With DFT (r2SCAN), we obtain for orthorhombic Sb2Te3 (Fdd2, No. 43) (remark: doubtful: it relaxed to a cell whose proportions differ from the given one's by over 8%) a volume of 36 Å³ per atom. Experimentally, Sb2Te3 (R-3m) has a volume of 31.97 Å³/atom (302 K, diffraction). Calculations on monoclinic Cu2RuY8 (C2/m, No. 12) with MACE-MPA-0 (machine-learned potential) yield a volume of 26 Å³ per atom. Calculations on CdSr3CaO5 (Cm) with DFT-PBEsol yield a volume of 15 Å³ per atom. Calculations on MoFe4Rh (F-43m) with DFT-PBEsol (remark: doubtful) yield a volume of 12 Å³ per atom. Calculations on α-UO3 (P-3m1, No. 164) with SevenNet-0 (machine-learned potential) yield a volume of 13 Å³ per atom. In the lab, UO3 (Pm-3m) shows a volume of 18.06 Å³/atom (diffraction). Calculations on hexagonal Ga2Tb (P6/mmm, No. 191) with MACE-MPA-0 (machine-learned potential) yield a volume of 21 Å³ per atom. When it is measured, the volume is 20.94 Å³/atom (diffraction). With hybrid DFT (HSE06), we obtain for monoclinic TaLaN2O (P2_1/m, No. 11) a volume of 17 Å³ per atom. With DFT-PBEsol, we obtain for monoclinic Al2Ga2InBAs6 (Cm, No. 8) a volume of 22 Å³ per atom. With DFT-PBEsol, we obtain for monoclinic CdSiPAs (Cc, No. 9) a volume of 22 Å³ per atom. Calculations on cubic NiKCs2F6 (Fm-3m, No. 225) with CHGNet 0.3.0 (machine-learned potential) yield a volume of 19 Å³ per atom. With AM05, we obtain for rhombohedral AuBa2O2Cl (R-3m, No. 166) a volume of 26 Å³ per atom. Calculations on orthorhombic Co4Nb2ZrGe4 (Immm, No. 71) with SevenNet-0 (machine-learned potential) yield a volume of 14 Å³ per atom.